Computed values

We ran PET-MAD-S 1.6 (machine-learned potential) on PtAg$_{5}$ in No. 187 (remark: without LO-TO splitting) and found that its highest zone-center phonon is 165 cm-1.
We ran DFT-PBEsol on Hf$_{6}$CNO in No. 149 (-1.5% uniaxial deformation along [1$\bar{1}$00]) (remark: without LO-TO splitting) and found that its highest zone-center phonon is 625 cm-1.
We ran DFT-PBEsol on Sc3NiGa3Ge2 in P-62m (remark: without LO-TO splitting) and found that its highest zone-center phonon is 270 cm-1.
When Cu5Sn in C2/m is calculated with PET-OMat-S (machine-learned potential) (remark: without LO-TO splitting), the highest zone-center phonon is 222 cm-1.
When La$_{2}$MnCoSi$_{6}$ in No. 38 (-1.5% (001) biaxial strain) is calculated with MACE-MPA-0 (machine-learned potential) (remark: without LO-TO splitting), the highest zone-center phonon is 345 cm-1.
We ran vdW-DF3-opt1 on LaInF$_{6}$ in No. 225 (+2% biaxial strain in (001), no Poisson relaxation) (remark: without LO-TO splitting) and found that its highest zone-center phonon is 547 cm-1.
We ran PET-OMat-S+D3(BJ) (machine-learned potential) on HgCdSe$_{2}$ in No. 8 (remark: without LO-TO splitting) and found that its highest zone-center phonon is 185 cm-1.
When TaPb$_{2}$CGe$_{2}$ in No. 119 is calculated with DFT-r2SCAN (remark: without LO-TO splitting), the highest zone-center phonon is 500 cm-1.
When CaZnO$_{2}$ in No. 63 is calculated with rigid-ion Morse (force field) (remark: without LO-TO splitting), the highest zone-center phonon is 763 cm-1.
When C15 NbCr$_{2}$ in No. 227 is calculated with SG4 (remark: without LO-TO splitting), the highest zone-center phonon is 421 cm-1.
When cobalt orthovanadate in No. 2 is calculated with DFT-PBEsol (remark: without LO-TO splitting), the highest zone-center phonon is 836 cm-1.
When Bi2Te3-type indium(III) telluride (+3% uniaxial deformation along [11$\bar{2}$0]) is calculated with rVV10 (remark: without LO-TO splitting), the highest zone-center phonon is 130 cm-1.
We ran GFN1-xTB (tight binding) on Ga$_{3}$AlNAs$_{3}$ in No. 25 (remark: without LO-TO splitting) and found that its highest zone-center phonon is 380 cm-1.
When CaLuSeS in No. 160 is calculated with DFT-r2SCAN (remark: without LO-TO splitting), the highest zone-center phonon is 282 cm-1.
When Ti$_{2}$Cd in No. 139 (at the lattice parameters of Ti$_{2}$Zn) is calculated with HISS (remark: without LO-TO splitting), the highest zone-center phonon is 361 cm-1.
We ran DFT-PBEsol on Mo$_{2}$GaC in No. 166 (at the lattice parameters of Cr$_{2}$GaC) (remark: doubtful: it relaxed to a cell whose proportions differ from the given one's by over 8%; without LO-TO splitting) and found that its highest zone-center phonon is 805 cm-1.
We ran DFT-r2SCAN on Cd$_{3}$ZnO$_{4}$ in No. 215 (-1% (110) biaxial strain) (remark: without LO-TO splitting) and found that its highest zone-center phonon is 512 cm-1.
We ran HSE06+D3(BJ) on Se in P42/mnm (remark: doubtful; without LO-TO splitting) and found that its highest zone-center phonon is 384 cm-1. Measurements on Se (chain-structured selenium, P3121) find a highest zone-centre phonon of 236 cm⁻¹ (powder, Raman spectroscopy).
When La2BiO2 in I4/mmm (+2.25% shear strain between [001] and [100]) is calculated with DFT-PBEsol (remark: without LO-TO splitting), the highest zone-center phonon is 435 cm-1.
We ran PET-OMat-S (machine-learned potential) on ScNiCoIn in No. 216 (at the lattice parameters of ScIrCoIn) (remark: without LO-TO splitting) and found that its highest zone-center phonon is 223 cm-1.
We ran DFT-r2SCAN on Pd$_{7}$Cd in No. 225 (remark: without LO-TO splitting) and found that its highest zone-center phonon is 218 cm-1.
We ran rVV10 on O1-nickel dioxide (remark: doubtful: it relaxed to a cell whose proportions differ from the given one's by over 8%; without LO-TO splitting) and found that its highest zone-center phonon is 617 cm-1.
We ran DFT-PBEsol on LiAgCu in No. 156 (remark: without LO-TO splitting) and found that its highest zone-center phonon is 376 cm-1.
When Pd$_{2}$Ag$_{2}$Al in No. 139 (+4.5% shear, axes [100] and [001]) is calculated with PET-OMat-S (machine-learned potential) (remark: without LO-TO splitting), the highest zone-center phonon is 313 cm-1.
We ran HSE03 on Sc$_{3}$Pd$_{2}$Ag in No. 123 (remark: without LO-TO splitting) and found that its highest zone-center phonon is 262 cm-1.
When sodium aluminate in No. 122 (at the lattice parameters of NaGaO$_{2}$) is calculated with HISS (remark: without LO-TO splitting), the highest zone-center phonon is 812 cm-1.
We ran PET-OMAD-S+D3(BJ) (machine-learned potential) on WAlO$_{4}$ in No. 12 (+1% (001) biaxial strain) (remark: without LO-TO splitting) and found that its highest zone-center phonon is 871 cm-1.
When Co$_{2}$ZrGe$_{2}$ in No. 139 (+1.6% biaxial strain in (110), no Poisson relaxation) is calculated with DFT-PBEsol (remark: without LO-TO splitting), the highest zone-center phonon is 323 cm-1.
When NbPd$_{6}$Sn in No. 123 is calculated with MACE-MPA-0 (machine-learned potential) (remark: without LO-TO splitting), the highest zone-center phonon is 205 cm-1.
When sodium gallate in No. 122 is calculated with r²SCAN+D3(BJ) (remark: without LO-TO splitting), the highest zone-center phonon is 742 cm-1.
We ran rVV10 on LaIBr$_{2}$ in No. 36 (-1% uniaxial deformation along [100]) (remark: without LO-TO splitting) and found that its highest zone-center phonon is 161 cm-1.
We ran DFT-PBEsol on Al$_{5}$As$_{4}$Sb in No. 44 (remark: without LO-TO splitting) and found that its highest zone-center phonon is 360 cm-1.